Calculated properties

Mo1 Nb2 P4 Ta1 [#156] | PBEsol (remark: without LO-TO splitting) | maximum zone-center phonon frequency (no LO-TO splitting): 423 cm⁻¹
Co1 In4 Ir1 Sr2 [#38] | HSE06 (remark: without LO-TO splitting) | maximum zone-center phonon frequency (no LO-TO splitting): 173 cm⁻¹
Cd1 Pb2 Sn1 Te4 [#10] | r²SCAN (remark: without LO-TO splitting) | maximum zone-center phonon frequency (no LO-TO splitting): 112 cm⁻¹
Cs4 Cu1 O2 Rb1 Te1 [#123], +1.12% shear deformation between [110] and [001] | SevenNet-0 (machine-learned potential) (remark: without LO-TO splitting) | maximum zone-center phonon frequency (no LO-TO splitting): 614 cm⁻¹
ordered Si₀.₅Ge₀.₅ [#44], ε_biax = -1.6% in the (001) plane | GFN1-xTB (tight binding) (remark: without LO-TO splitting) | maximum zone-center phonon frequency (no LO-TO splitting): 396 cm⁻¹; vs lab value: Si0.5Ge0.5 (diamond-type random alloy, Fd-3m): highest zone-centre phonon 490 cm⁻¹ (film, 300 K, Raman scattering)
Al2 Ga1 Ir6 Zn3 [#71], +1.2% shear deformation between [001] and [010] | PBEsol (remark: without LO-TO splitting) | maximum zone-center phonon frequency (no LO-TO splitting): 335 cm⁻¹
CaZnGa3 [I-4m2] | HSE12 (remark: without LO-TO splitting) | maximum zone-center phonon frequency (no LO-TO splitting): 249 cm⁻¹
Co2AlGe2 [P-3m1] | HSE06 (remark: without LO-TO splitting) | maximum zone-center phonon frequency (no LO-TO splitting): 358 cm⁻¹
C3 Mo2 Ti1 Zr3 [#156] | PBEsol (remark: without LO-TO splitting) | maximum zone-center phonon frequency (no LO-TO splitting): 621 cm⁻¹
La3YSc4Sb4 [I4mm], +3.6% shear strain between [001] and [100] | PBEsol (remark: without LO-TO splitting) | maximum zone-center phonon frequency (no LO-TO splitting): 239 cm⁻¹
InAlSe2 [R3m] | LDA (remark: without LO-TO splitting) | maximum zone-center phonon frequency (no LO-TO splitting): 347 cm⁻¹
CrB-type YSi [#63], +3% biaxial strain parallel to (100), zero out-of-plane strain | PBEsol (remark: without LO-TO splitting) | maximum zone-center phonon frequency (no LO-TO splitting): 303 cm⁻¹
Ir1 Mg1 Mn1 Zr1 [#216] | PET-OMat-S (machine-learned potential) (remark: without LO-TO splitting) | maximum zone-center phonon frequency (no LO-TO splitting): 287 cm⁻¹
Cd2 O6 Sb1 Y1 [#146], constrained to the YCd₂AsO₆ lattice | r²SCAN (remark: without LO-TO splitting) | maximum zone-center phonon frequency (no LO-TO splitting): 799 cm⁻¹
ordered CdS₀.₅Se₀.₅ [#186] | PBEsol (remark: without LO-TO splitting) | maximum zone-center phonon frequency (no LO-TO splitting): 286 cm⁻¹
As2 Ga4 In1 P3 [#160], under uniaxial strain of +0.5% in the [112̄0] direction | r²SCAN (remark: without LO-TO splitting) | maximum zone-center phonon frequency (no LO-TO splitting): 380 cm⁻¹
As1 B2 P1 [#115] | MACE-MPA-0 (machine-learned potential) (remark: without LO-TO splitting) | maximum zone-center phonon frequency (no LO-TO splitting): 576 cm⁻¹
O6 Sr1 Ta2 [#123] | GAM (remark: without LO-TO splitting) | maximum zone-center phonon frequency (no LO-TO splitting): 849 cm⁻¹
Al3 Co1 Ta2 [#166], under uniaxial strain of +1% in the [112̄0] direction | SevenNet-l3i5 (machine-learned potential) (remark: without LO-TO splitting) | maximum zone-center phonon frequency (no LO-TO splitting): 586 cm⁻¹
Ni6BiSb [Cmmm] | PET-OMat-S (machine-learned potential) (remark: without LO-TO splitting) | maximum zone-center phonon frequency (no LO-TO splitting): 234 cm⁻¹
Ba1 Na2 O2 [#164] | BEEF-vdW (remark: without LO-TO splitting) | maximum zone-center phonon frequency (no LO-TO splitting): 373 cm⁻¹
Hf3ZrCN2 [I4mm] | PBEsol (remark: without LO-TO splitting) | maximum zone-center phonon frequency (no LO-TO splitting): 652 cm⁻¹
delafossite CuInO2 [R-3m], +3.6% shear strain between [0001] and [1-100] | r²SCAN (remark: without LO-TO splitting) | maximum zone-center phonon frequency (no LO-TO splitting): 670 cm⁻¹; vs lab value: unstrained CuInO2 (3-layer polytype, R-3m): highest zone-centre phonon 678 cm⁻¹ (powder, Raman)
Cr3Si-type Ti₃Pt, +4.5% shear deformation between [001] and [110] | r²SCAN (remark: without LO-TO splitting) | maximum zone-center phonon frequency (no LO-TO splitting): 311 cm⁻¹